DFT results

α-krypton difluoride by HISS → calculated band gap 6.39 eV
Cd₂Hg₂S₅Sn (Imm2, no. 44) by DFT-LDA → electron effective mass 0.15 m_e
AgIn₅ (P4/mmm, no. 123) by DFT (PBEsol) → formation energy 0.00 eV/atom
AlInN₄Sc₂ (R3m, no. 160) by r2SCAN meta-GGA → lowest optical phonon at the zone centre (negative if imaginary) 115.2 cm⁻¹
Ca₃S₄Sr (P4/mmm, no. 123) by r2SCAN+D3(BJ) → lowest optical phonon at the zone centre (negative if imaginary) 75.90 cm⁻¹, mean electronic relative permittivity 4.538, long-wavelength refractive index (mean over directions) 2.130, birefringence (extraordinary less ordinary index) 0.002
cadmium silicon phosphide chalcopyrite by r2SCAN+SOC (remark: doubtful: it includes the strain energy of another functional's geometry) → formation energy -0.29 eV/atom [experiment: formation enthalpy -108.8 kJ/mol]
MgTi₂Zn (P4mm, no. 99) by DFT (PBEsol) → volume 16.9 Å³/atom
double perovskite Sr2AlTaO6 (Fm-3m), +1% biaxial strain in the (110) plane by r2SCAN meta-GGA → static dielectric constant 25.2 [experiment: unstrained Sr2AlTaO6 (Fm-3m): static permittivity 12]
Br₃ClS₄TiZr (P1, no. 1) by SevenNet-l3i5+D3(BJ) (machine-learned potential) → bulk modulus 25 GPa
Bi₂In₂OS₅ (P1, no. 1), (010)-plane biaxial strain: -2.25% by r2SCAN meta-GGA → lowest optical phonon at the zone centre (negative if imaginary) 40.46 cm⁻¹, mean electronic relative permittivity 8.963, long-wavelength refractive index (mean over directions) 2.994
Sr3Ca3GeS8 (R-3m) by DFT-LDA (remark: doubtful: it includes the strain energy of another functional's geometry) → formation energy -1.86 eV/atom
MoNb₂P₄Ta (Pmm2, no. 25) by r2SCAN meta-GGA → electron-phonon coupling constant λ 0.280, electrons' mean free path at 300 K 6.714 nm
STe₃Zn₄ (R3m, no. 160) by DFT-LDA → volume 25.1 Å³/atom
Ta2MoIr (Fm-3m) by mBEEF → density of states within about 0.2 eV of the Fermi level 0.689 states/eV per atom, mean Fermi velocity 4.537 10⁵ m/s
SrSnSb2O8 (C2/m) by r2SCAN+D3(BJ)-ATM → lowest optical phonon at the zone centre (negative if imaginary) -48.40 cm⁻¹, mean electronic relative permittivity 3.561, long-wavelength refractive index (mean over directions) 1.887
Bi₂PbZn (I4̄2d, no. 122), in the ZnSnBi₂ lattice by PET-OMat-S (machine-learned potential) → lowest optical phonon at the zone centre (negative if imaginary) 21.14 cm⁻¹
lanthanum oxybromide (P4/nmm, no. 129), P = 1.5 GPa by HSE06 hybrid DFT → lowest optical phonon at the zone centre (negative if imaginary) 92.60 cm⁻¹
CaF₆Re (R3̄, no. 148), (112̄0)-plane biaxial strain: -2% by HSE06 hybrid DFT → lowest optical phonon at the zone centre (negative if imaginary) 35.38 cm⁻¹
cinnabar (mercuric sulfide) (P3₂21, no. 154), sheared by +1.5% between the [0001] and [11̄00] axes by HSE06+D3 (remark: without LO-TO splitting) → highest zone-center phonon 359 cm-1 [experiment: unstrained HgS (P3121): highest zone-centre phonon 342 cm⁻¹ (Raman and infrared spectroscopy)]
Rb2NaInF6 (Fm-3m) by DFT (PBEsol) → volume 16.4 Å³/atom
SW₂ (P4/nmm, no. 129) by DFT-LDA → density of states within about 0.2 eV of the Fermi level 0.584 states/eV per atom
CsKNa₂Te₂ (P4mm, no. 99) by DFT (PBEsol) → formation energy -0.99 eV/atom
BaBr₆Cs₂Mn (P3̄m1, no. 164), in the Cs₂SrMnBr₆ lattice by DFT-LDA → magnetic moment 0.50 μB/atom
MgSc2ZrN4 (I-42m) by HSE06 hybrid DFT → electron effective mass 1.50 m_e
Mo2Ag2Cu (I4mm), at 4 GPa by EAM (force field) (remark: doubtful: it relaxed to a cell whose proportions differ from the given one's by over 8%; without LO-TO splitting) → highest zone-center phonon 218 cm-1
F₆GeLiRb (P312, no. 149) by r2SCAN meta-GGA (remark: doubtful) → hole mass (harmonic mean over directions) 8.229 m_e
Ga₃InN₄ (Pmm2, no. 25) by PET-OMat-S (machine-learned potential) → mean lattice thermal conductivity at 300 K 74.24 W/(m K), mean lattice thermal conductivity at 300 K with a single isotope of each element 83.94 W/(m K) [experiment: In0.25Ga0.75N (alloy, P63mc): thermal conductivity 2.8 W/(m K) (film, 608 nm, 295 K, time-domain thermoreflectance)]
Al₃Hf₂Ru (R3̄m, no. 166) by HSE06 hybrid DFT → bulk modulus 155 GPa
AgBr₃Pb (Pm, no. 6) by HSE06 hybrid DFT → volume 38.0 Å³/atom
MgS₂Zn (R3̄m, no. 166) by r2SCAN+D3(BJ) → volume 22.3 Å³/atom
dicopper trioxide (Fdd2, no. 43) by r2SCAN meta-GGA → calculated smallest direct gap 0.421 eV
AlGaIn₃Sb₅ (R3m, no. 160), sheared by +3% between the [0001] and [11̄00] axes by HSE06 hybrid DFT → calculated band gap 0.30 eV